Computed values

SrPbF4 in R-3m, (11-20) surface, 4.1 Å film; HSE06@PBE; computed band gap 6.48 eV
Hf2TiC3 in No. 71; GGA-PBEsol; computed band gap 0.00 eV
CaCN2 in No. 166; GGA-PBE; computed band gap 3.60 eV
GaAlAs2 in No. 8, (0 1 0) facet, 6.0 Å film; HSE06@PBE; computed band gap 1.51 eV
SnSiGe2S8 in No. 5; HSE06@PBE; computed band gap 2.61 eV
2H delafossite AuAlO2, (10-10) facet, 7.6 Å film; HSE06@PBE; computed band gap 1.15 eV
c-BP; HSE; computed band gap 2.02 eV [experiment: band gap = 2.0 eV (300 K)]
rhombohedral Bi2Te3; LDA; computed band gap 0.34 eV [experiment: band gap = 0.15 eV (tellurobismuthite)]
Fe in No. 225, (1 1 1) facet, 7.9 Å film; LDA (remark: doubtful); computed band gap 0.00 eV [experiment: bulk Fe (phase not stated): band gap = 0 eV (a metal, no gap)]
MgZnO2 in No. 166; r2SCAN+D3(BJ)-ATM; computed band gap 3.03 eV [experiment: Mg0.5Zn0.5O (alloy): band gap = 4.5 eV (film)]
InGaO3 in R-3, (0001) surface, 9.4 Å film; PBE+D3; computed band gap 1.94 eV [experiment: bulk InGaO3 (β-Ga2O3 type, C2/m): band gap = 3.3 eV (approximate)]
Na3Cl2I in No. 164, (11-20) facet, 8.5 Å film; HSE; computed band gap 4.37 eV
SnGeSe2 in No. 11; GGA-PBEsol; computed band gap 0.51 eV
Ta2AsP in No. 44, (1 0 0) facet, 8.4 Å film; GGA-PBEsol; computed band gap 0.00 eV
La2SO6 in No. 15, (0 0 1) facet, 4.0 Å film; GGA-PBE; computed band gap 4.78 eV [experiment: bulk La2SO6 (monoclinic, C2/c): band gap = 5.3 eV]
CdInAlO4 in No. 160; HSE; computed band gap 2.37 eV
Zr3CP in No. 161; GGA-PBEsol; computed band gap 0.00 eV
ScIn2Ga3N6 in Cm; r2SCAN0; computed band gap 2.97 eV
ScAlO3 in No. 161; GW (G₀W₀@PBE); computed band gap 7.32 eV
InAl2N3 in No. 156, (11-20) facet, 6.5 Å film; r²SCAN; computed band gap 1.59 eV
La3Sc in Imm2, (100) surface, 3.6 Å film; AM05; computed band gap 0.00 eV
B27 TiSi, (1 0 0) facet, 6.5 Å film; BLYP; computed band gap 0.00 eV [experiment: bulk TiSi (Pnma): band gap = 0 eV (metallic, no gap)]
NaScAg2AsP in No. 150; HSE (remark: doubtful: the step to a band edge, which was taken from another method's bands, may not hold here); computed band gap 0.00 eV
WSSe in No. 164, two-dimensional structure, 5 layers; PBE0@PBE; computed band gap 1.89 eV [experiment: WSSe (P3m1): optical gap = 1.9 eV (film, 1 layer, 0 K, photoluminescence)]
Bi4AsTe4I in C2/m, (010) surface, 4.3 Å film; GGA-PBE; computed band gap 0.75 eV
CsCl, (110) film, about 14 Å thick; LDA; computed band gap 4.90 eV
MgZn3O4 in No. 38, (0 1 0) facet, 11.9 Å film; HSE06@PBE; computed band gap 0.20 eV [experiment: Mg0.25Zn0.75O (alloy, wurtzite, P63mc): band gap = 3.8 eV (film, 300 K, optical absorption)]
zinc-blende SiGe, (1 1 0) facet, 4.0 Å film, hydrogen-capped; GGA-PBE; computed band gap 2.16 eV [experiment: Si0.5Ge0.5 (alloy, amorphous): optical gap = 1.45 eV (film, hydrogenated a-Si,Ge:H, about 50 at.% Ge, glow discharge, Tauc plot)]
ZnSiN2 in No. 160, (11-20) facet, 7.6 Å film; HSE06@PBE; computed band gap 2.58 eV
YInTeSe in No. 160; AM05 (remark: doubtful: the gap is so narrow that the bands may be crossed or inverted); computed band gap 0.09 eV
PtPdGe2 in Pmn21, (010) surface, 17.2 Å film; LDA; computed band gap 0.00 eV
Sn2MgO3 in Cmme; rev-vdW-DF2; computed band gap 0.00 eV